DFT results

With r2SCAN+rVV10, we obtain for Hg9Cd5Zn6Te4S16 (P-4) a V/N of 24.9 Å³ per atom.

With r2SCAN meta-GGA, we obtain for Al2La8Ba2O2N3 (P4/mmm, #123) a calculated band gap of 0.00 eV.

Calculations on Ta2Si3As (Pmma) with r2SCAN meta-GGA yield a V/N of 15.7 Å³ per atom.

Calculations on Ca3TeO6 (P21/c, #14) with a hybrid's calculation of manganese's light (HSE06 ΔSCF on r2SCAN+U's structure, scaled to measurement) yield an emission energy Eem of Mn²⁺ of 2.14 eV.

Calculations on La3Sr4Ge13 (Cmcm, #63) with r2SCAN meta-GGA yield a net magnetization of 0.00 μB per atom.

Calculations on EuBO3 (P21/c) with r2SCAN meta-GGA yield a V/N of 12.1 Å³ per atom. Experiment gives EuBO3 (P-1) a volume of 11.64 Å³/atom (diffraction).

Calculations on pyrite-type PtBi2 (Pa-3) with r2SCAN+rVV10 yield an E_f of -0.27 eV per atom.

With r2SCAN+rVV10, we obtain for In2BaSe4 (Pnma, #62) a calculated band gap of 0.92 eV. Experiment gives In2BaSe4 (Fddd) a band gap of 2.62 eV (single crystal, 11 K, optical energy gap).

Calculations on CdCu2Ge3S8 (P-4, #81) (light: sun, lifetime: 1, gap: HSE06, bands: semilocal) with AMSET (on r2SCAN's bands) yield an electron drift mobility in the PV cell of 115.2 cm2/V·s and a hole mobility in the cell of 8.5 cm2/V·s.

Calculations on In15CuO24 (R-3, #148) with r2SCAN meta-GGA yield an E_f of -1.76 eV per atom.

With r2SCAN+rVV10, we obtain for the (301) surface of Tl4SeCl2 (I-42d) a surface formation energy of 0.31 J/m².

With r2SCAN meta-GGA, we obtain for CuGe2P3 (Cc, #9) an E_f of -0.14 eV per atom.

With r2SCAN meta-GGA, we obtain for CuLi4NaAs2 (P63mc, #186) a V/N of 15.9 Å³ per atom.

Calculations on Zr5C3S2 (R-3m) with r2SCAN meta-GGA yield an incompressibility of 181 GPa.

With r2SCAN+rVV10, we obtain for Bi15RuLa32Sb16 (Pm-3m, #221) an incompressibility of 56 GPa.

With DFT (PBEsol), we obtain for Pt8Ti8Si7Sb (F-43m, #216) a V/N of 17.0 Å³ per atom.

With r2SCAN meta-GGA, we obtain for WNiBa2O6 (Fm-3m, #225) a V/N of 13.1 Å³ per atom. As measured, it has a volume of 13.11 Å³/atom (diffraction).

Calculations on Zn2Mn6BN (Fm-3m, #225) with r2SCAN meta-GGA yield a calculated band gap of 0.00 eV.

Calculations on In3DyO6 (Ibca, #73) with r2SCAN meta-GGA yield an E_f of -2.34 eV per atom.

With r2SCAN+U, scaled to measurement, we obtain for Zn2MgTeSe2 (I-4m2, #119) an Eem(Mn²⁺) from r²SCAN+U of 2.28 eV.

With r2SCAN meta-GGA, we obtain for ordered Ni4Ga0.5Al0.5 (P63/mmc, #194) a calculated band gap of 0.00 eV.

Calculations on Al2FeRe2Ti (C2/m, #12) with r2SCAN meta-GGA yield an E_f of -0.22 eV per atom.

With r2SCAN+rVV10, we obtain for the (20-21) surface plane of Ga3YTe6 (P-31c, #163) a surface formation energy of 0.36 J/m².

Calculations on Rb3Ca2Br7 (I4/mmm) with r2SCAN+rVV10 yield a V/N of 36.9 Å³ per atom.